{"compound": "tetragonal Zr₃Ag", "space_group": "I4/mmm, #139", "method": "PET-MAD-S 1.6 (machine-learned potential)", "remark": "without LO-TO splitting", "highest phonon wavenumber at q = 0 (without LO–TO splitting) [cm^-1]": 198}
{"compound": "rhombohedral Bi₆Ag₃PtNi₂", "space_group": "R3̄, #148", "system": "+1% biaxial strain in (0001), no Poisson relaxation", "method": "DFT (PBEsol)", "remark": "without LO-TO splitting", "highest phonon wavenumber at q = 0 (without LO–TO splitting) [cm^-1]": 171}
{"compound": "trigonal PdFeRe", "space_group": "P3m1, #156", "method": "PET-OMat-S (machine-learned potential)", "remark": "not the ground state; without LO-TO splitting", "highest phonon wavenumber at q = 0 (without LO–TO splitting) [cm^-1]": 270}
{"compound": "hcp Ir", "space_group": "P63/mmc", "system": "+2.4% biaxial strain in the (11-20) plane", "method": "PET-OMat-S (machine-learned potential)", "remark": "without LO-TO splitting", "highest phonon wavenumber at q = 0 (without LO–TO splitting) [cm^-1]": 166}
{"compound": "trigonal Al₂Ga₂N₃As", "space_group": "P3m1, #156", "system": "5 GPa", "method": "r2SCAN meta-GGA", "remark": "without LO-TO splitting", "highest phonon wavenumber at q = 0 (without LO–TO splitting) [cm^-1]": 721}
{"compound": "orthorhombic VMgO₃", "space_group": "Cmcm, #63", "system": "(100) in-plane biaxial strain of +0.8%", "method": "HSE06 hybrid DFT", "remark": "without LO-TO splitting", "highest phonon wavenumber at q = 0 (without LO–TO splitting) [cm^-1]": 1009}
{"compound": "SiPtO4", "space_group": "I41md", "method": "HSE06 hybrid DFT", "remark": "without LO-TO splitting", "highest phonon wavenumber at q = 0 (without LO–TO splitting) [cm^-1]": 932}
{"compound": "trigonal AlBP₂", "space_group": "P3m1, #156", "system": "with the lattice vectors of GaBP₂", "method": "r2SCAN meta-GGA", "remark": "without LO-TO splitting", "highest phonon wavenumber at q = 0 (without LO–TO splitting) [cm^-1]": 748}
{"compound": "trigonal SiGe₄C", "space_group": "P3m1, #156", "system": "uniaxial [11̄00] strain of +2.25%", "method": "DFT (PBEsol)", "remark": "without LO-TO splitting", "highest phonon wavenumber at q = 0 (without LO–TO splitting) [cm^-1]": 632}
{"compound": "rhombohedral Pd₂AuLa", "space_group": "R3m, #160", "system": "with the lattice vectors of LaAuCu₂", "method": "r2SCAN meta-GGA", "remark": "without LO-TO splitting", "highest phonon wavenumber at q = 0 (without LO–TO splitting) [cm^-1]": 237}
{"compound": "Sc2SnP", "space_group": "R-3m", "method": "HISS", "remark": "without LO-TO splitting", "highest phonon wavenumber at q = 0 (without LO–TO splitting) [cm^-1]": 373}
{"compound": "rhombohedral WS₂", "observed": "WS2 (P63/mmc): highest zone-centre phonon 438.3 cm⁻¹ (powder, 300 K, infrared reflectance)", "method": "rev-vdW-DF2", "remark": "without LO-TO splitting", "highest phonon wavenumber at q = 0 (without LO–TO splitting) [cm^-1]": 424}
{"compound": "trigonal SnGa₂CdO₆", "space_group": "P3̄m1, #164", "method": "rVV10", "remark": "without LO-TO splitting", "highest phonon wavenumber at q = 0 (without LO–TO splitting) [cm^-1]": 712}
{"compound": "MgCdZn3S5", "space_group": "R3m", "method": "r2SCAN meta-GGA", "remark": "without LO-TO splitting", "highest phonon wavenumber at q = 0 (without LO–TO splitting) [cm^-1]": 395}
{"compound": "corundum-type In₂S₃", "system": "(112̄0) in-plane biaxial strain of -2%", "observed": "unstrained In2S3 (tetragonal defect spinel, I41/amd): highest zone-centre phonon 367 cm⁻¹ (Raman scattering)", "method": "r2SCAN meta-GGA", "remark": "without LO-TO splitting", "highest phonon wavenumber at q = 0 (without LO–TO splitting) [cm^-1]": 356}
{"compound": "orthorhombic Pd₂AgIn₄Sr", "space_group": "Immm, #71", "method": "HISS", "remark": "without LO-TO splitting", "highest phonon wavenumber at q = 0 (without LO–TO splitting) [cm^-1]": 169}
{"compound": "tetragonal AlIn₅Ag₂", "space_group": "I4/mmm, #139", "method": "DFT (PBEsol)", "remark": "without LO-TO splitting", "highest phonon wavenumber at q = 0 (without LO–TO splitting) [cm^-1]": 187}
{"compound": "orthorhombic GaAl₄As₅", "space_group": "Imm2, #44", "method": "PET-OMat-S (machine-learned potential)", "remark": "without LO-TO splitting", "highest phonon wavenumber at q = 0 (without LO–TO splitting) [cm^-1]": 356}
{"compound": "MgSc2Cu", "space_group": "P4/mmm", "method": "HSE06 hybrid DFT", "remark": "without LO-TO splitting", "highest phonon wavenumber at q = 0 (without LO–TO splitting) [cm^-1]": 253}
{"compound": "orthorhombic Pt₄CoFeTa₂", "space_group": "Cmmm, #65", "method": "PET-OMat-S (machine-learned potential)", "remark": "without LO-TO splitting", "highest phonon wavenumber at q = 0 (without LO–TO splitting) [cm^-1]": 217}
{"compound": "RbKZn2As2", "space_group": "P-3m1", "method": "DFT-LDA", "remark": "without LO-TO splitting", "highest phonon wavenumber at q = 0 (without LO–TO splitting) [cm^-1]": 259}
{"compound": "Cd2Al", "space_group": "Cmmm", "method": "DFT (PBEsol)", "remark": "without LO-TO splitting", "highest phonon wavenumber at q = 0 (without LO–TO splitting) [cm^-1]": 196}
{"compound": "tetragonal WO₃", "space_group": "P4̄2₁m, #113", "system": "(001) in-plane biaxial strain of -0.75%", "method": "HSE06 hybrid DFT", "remark": "without LO-TO splitting", "highest phonon wavenumber at q = 0 (without LO–TO splitting) [cm^-1]": 1094}
{"compound": "monoclinic CaClI", "space_group": "C2/m, #12", "system": "uniaxial [001] strain of +3%", "method": "rVV10", "remark": "without LO-TO splitting", "highest phonon wavenumber at q = 0 (without LO–TO splitting) [cm^-1]": 231}